[PBEsol] Al3Fe2Ga (C2), biaxial ε_∥ = -0.5%, (001) plane: average volume per atom = 12 Å³ per atom
[r²SCAN] AsBiO4 (Pbcn): average volume per atom = 13 Å³ per atom [experimental value: AsBiO4 (P21/c): volume = 13.35 Å³/atom (diffraction)]